Calculated properties

LDA run on Zn3InAlO6 in R3m, ε_biax = +2% in the (0001) plane finished: energy relative to the unstrained cell = 7.372 meV/atom, mean in-plane stress, positive in tension = 5.118 GPa
GGA-PBE run on Li2TaNbO6 in R3, +2% biaxial strain in the (0001) plane finished: strain normal to the (0001) plane = -1.064 %
PBE+D3(BJ) run on MgSnO2 in P4mm finished: volume = 17.1 Å³ per atom
rigid-ion Morse (force field) run on Sr2ZrSnO6 in I4/m, -0.75% biaxial strain in the (100) plane finished: volume = 13.6 Å³ per atom
PBE+D3(BJ) run on W3MoS8 in P-6m2, uniaxially strained by +2.4% along [0001] finished: lowest optical phonon at the zone centre (negative if imaginary) = 17.25 cm⁻¹, mean electronic relative permittivity = 11.45
GGA-PBEsol run on CeOSe in F-43m (remark: doubtful: the cell is unstable against strain in DFT) finished: elastic constant C11 = 149.3 GPa, elastic constant C12 = 67.50 GPa, elastic constant C44 = -993.7 GPa
PET-MAD-S 1.6 (machine-learned potential) run on Cd3S2Se in C2/m, ε_biax = -1.2% in the (001) plane finished: volume = 20.8 Å³ per atom
rev-vdW-DF2 run on WMoSe4 in P-6m2, ε_biax = -0.8% in the (0001) plane finished: computed smallest direct gap = 1.368 eV; vs measured: unstrained WMoSe4 (alloy, P63/mmc): smallest direct gap 1.6 eV (80 K, reflectance)
GGA-PBEsol run on BePbSSe in R3m (remark: doubtful) finished: hole mass (harmonic mean over directions) = 0.421 m_e
HSE06 run on vacancy-ordered double perovskite Cs2PbCl6, under 6 GPa pressure finished: computed smallest direct gap = 1.946 eV
GGA-PBEsol run on Ti3Ta2Nb3C4 in P3m1, ε_biax = +3.6% in the (0001) plane finished: volume = 14.1 Å³ per atom
LDA run on LaYTi2O6 in P4/mmm, under 6 GPa pressure finished: density of states within about 0.2 eV of the Fermi level = 0.350 states/eV per atom
r2SCAN+D3(BJ) run on TaIrTe4 in Pmn21, -2% biaxial strain in the (001) plane finished: energy relative to the unstrained cell = 9.710 meV/atom, mean in-plane stress, positive in tension = -3.009 GPa
r²SCAN run on fcc Pd finished: density of states at the Fermi level = 2.319 states/eV per atom, mean Fermi velocity = 2.728 10⁵ m/s, shear modulus (Hill average) = 40.22 GPa, Young's modulus (Hill average) = 112.5 GPa, elastic constant C11 = 212.9 GPa, elastic constant C12 = 170.5 GPa; vs measured: shear modulus 43.6 GPa (fcc, 298 K, annealed), Young's modulus 123 GPa (fcc), C11 222.13 GPa (single crystal, 293 K, ultrasonic), C12 176.1 GPa (0 K, adiabatic)
GGA-PBEsol run on CsBiO3 in Pm-3m finished: longitudinal speed of sound in a polycrystal = 4.709 km/s, transverse speed of sound in a polycrystal = 2.871 km/s, elastic Debye temperature = 372.4 K
GGA-PBEsol run on KSrZrNbO6 in P4/nmm, ε_biax = +0.75% in the (001) plane finished: energy relative to the unstrained cell = 1.696 meV/atom, mean in-plane stress, positive in tension = 2.965 GPa
PBE+D3(BJ) run on Zr5AsPTe4 in R3m, ε_biax = +2% in the (0001) plane finished: strain normal to the (0001) plane = -1.722 %
GGA-PBEsol run on RhPtAl2 in P4/mmm, ε_biax = -2.25% in the (001) plane finished: strain normal to the (001) plane = 4.423 %
GGA-PBEsol run on NbW in Cmmm, uniaxially strained by +0.75% along [010] finished: lowest optical phonon at the zone centre (negative if imaginary) = 171.0 cm⁻¹
MACE-MPA-0 (machine-learned potential) run on RbLiPb2Cl6 in P4/mmm finished: volume = 36.6 Å³ per atom
rVV10 run on ZrSe2 in Fm-3m finished: density of states within about 0.2 eV of the Fermi level = 0.651 states/eV per atom, mean Fermi velocity = 2.627 10⁵ m/s, energy relative to the P21/c structure = 225.3 meV/atom
LDA run on ScN in P63/mmc finished: volume = 12.9 Å³ per atom; vs measured: ScN (Fm-3m): volume 11.39 Å³/atom (diffraction)
GGA-PBEsol run on Mo4AlS8 in F-43m, under biaxial strain of +1.5% in the (001) plane, other dimensions fixed finished: magnetic moment = 0.05 μB per atom
WC run on Ba2ZrRuO6 in Fm-3m finished: density of states within about 0.2 eV of the Fermi level = 0.253 states/eV per atom, spin polarisation near the Fermi level = -91.86 %, largest spin moment on one atom = 1.216 μB
GGA-PBEsol run on TiCo in Pm-3m, under 12 GPa pressure finished: mean Fermi velocity = 3.395 10⁵ m/s, spin polarisation near the Fermi level = 2.42 %, resistivity times mean free path, ρλ (mean over directions) = 5.384 10⁻¹⁶ Ω m²
r²SCAN run on SiC in Pmm2 finished: density of states within about 0.2 eV of the Fermi level = 0.140 states/eV per atom
GGA-PBE run on CsKAgSbCl6 in P4/nmm (remark: doubtful) finished: hole mass (harmonic mean over directions) = 0.384 m_e
PBE+U run on CrSBr, sheet, +1.2% uniaxial strain in its plane, at right angles to a shortest lattice vector finished: computed band gap = 1.09 eV
GGA-PBE run on MoPt2 in Immm, applied [001]–[010] shear of +1.5% finished: computed band gap = 0.00 eV
LDA run on Pb2AlNbO6 in Pmm2, ε_biax = -1.5% in the (001) plane finished: volume = 11.7 Å³ per atom
PBE+D3(BJ) run on cinnabar (HgS) in P3221, -3% biaxial strain in the (0001) plane, other dimensions held (remark: without LO-TO splitting) finished: highest zone-center phonon = 316 cm⁻¹; vs measured: unstrained HgS (cinnabar, P3121): highest zone-centre phonon 347.6 cm⁻¹ (powder, Raman spectroscopy)
r²SCAN run on ScTaO4 in Pc, ε_biax = +2% in the (010) plane finished: longest distance from Sc to its first shell of neighbours = 2.331 Å, strain normal to the (010) plane = -1.418 %